crystal; space group; case; experiment; theory; remark; result
Cu2HPTe4; P1; -; -; SevenNet-0 (machine-learned potential); -; volume per atom 25.0 Å3/atom
tetragonal MoPd8; I4/mmm, no. 139; -1.5% biaxial strain in the (001) plane; -; MACE-MPA-0 (machine-learned potential); -; "E(ε) − E(0) 4.161 meV atom⁻¹; average in-plane stress (tensile positive) -3.006 GPa"
rhombohedral F6InZn; R-3, no. 148; +1.2% uniaxial strain along [0001]; -; r2SCAN meta-GGA; -; "length of lattice vector a 5.068 angstrom; c-axis lattice parameter 14.17 angstrom; density 4.651 g/cc; average distance from each atom to its closest neighbor 1.957 angstrom; minimum first-shell distance around In 2.076 angstrom; largest In–ligand distance in the first coordination shell 2.076 angstrom"
tetragonal AgPPt5; P4/mmm, no. 123; -; -; AM05; -; density of states within about 0.2 eV of the Fermi energy 0.755 states/eV per atom
tetragonal Al2Co3Ga2Mn; P4/mmm, no. 123; P4/mmm order with 25% unlike pairs; -; DFT (PBEsol); -; formation energy -0.41 eV per atom
tetragonal FeO3Sc; P4mm, no. 99; -; -; rev-vdW-DF2; -; formation energy -2.29 eV per atom
orthorhombic BaInSn4; Immm, no. 71; -; -; SCAN+rVV10; -; volume per atom 30.0 Å3/atom
tetragonal Co4PbSc5; P4/mmm, no. 123; -; -; DFT (PBEsol); -; "Hill shear modulus 40.84 GPa; isotropic Young's modulus in the Voigt–Reuss–Hill (VRH) scheme 107.2 GPa; elastic modulus C11 189.2 GPa; elastic modulus C12 63.98 GPa; elastic modulus C13 53.93 GPa; elastic modulus C33 144.0 GPa"
ZnInPSe; R3m; -; -; MACE-MPA-0+D3(BJ) (machine-learned potential); -; "Hill shear modulus 25.07 GPa; isotropic Young's modulus in the Voigt–Reuss–Hill (VRH) scheme 66.93 GPa; elastic modulus C11 106.8 GPa; elastic modulus C12 50.36 GPa; elastic modulus C13 42.42 GPa; elastic modulus C33 123.6 GPa"
tetragonal CaCoNiSi2; I-4, no. 82; -; -; PBEsol+SOC; -; calculated energy gap 0.00 eV
tetragonal As4GaIn3; I4/mmm, no. 139; -; In0.75Ga0.25As (alloy, F-43m): band gap 0.57 eV (12 K, band-to-band photoluminescence peak); r2SCAN meta-GGA; -; calculated energy gap 0.00 eV
SiSe2; P-3m1; +1.5% biaxial strain in the (0001) plane; -; HSE06+D3; -; "calculated direct gap E_g,dir 1.885 eV; reciprocal of the direction-averaged inverse hole effective mass 0.368 m_0; E(ε) − E(0) 5.972 meV atom⁻¹; average in-plane stress (tensile positive) 2.880 GPa"
PNO2F6; C2/m; -; -; HSE06+D3; -; volume per atom 12.2 Å3/atom
monoclinic AlW5; C2/m, no. 12; -; -; HSE12s; -; volume per atom 15.6 Å3/atom
monoclinic Al4AsIn2PSb4; Cm, no. 8; +3.38% shear strain between [001] and [010]; -; PET-OMAD-S (machine-learned potential); -; "E(ε) − E(0) 2.483 meV atom⁻¹; shear component of the stress tensor 0.830 GPa"
rhombohedral N5Ti3VW; R3m, no. 160; -; -; MACE-MPA-0 (machine-learned potential); -; "Hill shear modulus 102.5 GPa; isotropic Young's modulus in the Voigt–Reuss–Hill (VRH) scheme 271.5 GPa; elastic modulus C11 399.0 GPa; elastic modulus C12 170.8 GPa; elastic modulus C13 216.0 GPa; elastic modulus C33 314.2 GPa"
V5Ir; Cmmm; at 8 GPa; -; DFT-LDA; -; "reflectivity R(λ = 589 nm) 62.36 %; n(589 nm) 3.496; optical extinction coefficient at a wavelength of 589 nm 4.115; n(193 nm) 1.075; optical extinction coefficient at a wavelength of 193 nm 2.607"
trigonal SiSn; P-3m1, no. 164; -2% uniaxial strain along [11-20]; -; HSE06 hybrid DFT; -; "E(ε) − E(0) 4.036 meV atom⁻¹; σ (uniaxial, tension positive) -2.399 GPa"
cubic Co7Zr; Fm-3m, no. 225; -; -; PET-OMat-S (machine-learned potential); -; formation energy 0.02 eV per atom
Ti8Re; I4/mmm; -; -; HSE06 hybrid DFT; -; calculated energy gap 0.00 eV
CrIn12; Im-3; -; -; DFT (PBEsol); not the ground state; "density 7.594 g/cc; average distance from each atom to its closest neighbor 3.074 angstrom; length of lattice vector a 8.551 angstrom; mean In-site bond distance (CN = 11) 3.196 angstrom"
triclinic Ba2BiHfO6; P-1, no. 2; -2.4% biaxial strain in the (010) plane, other dimensions held; -; MACE-MPA-0 (machine-learned potential); doubtful; "E(ε) − E(0) 17.97 meV atom⁻¹; average in-plane stress (tensile positive) -7.969 GPa"
isoferroplatinum (FePt3); -; -0.8% uniaxial strain along [111]; -; PBEsol+DMFT; not the ground state; calculated energy gap 0.00 eV
LiBi2NbO6; R3; R3 order with 71% unlike pairs; -; r2SCAN meta-GGA; doubtful: a label or description may not fit the structure that was computed; median optical transition energy 6.473 eV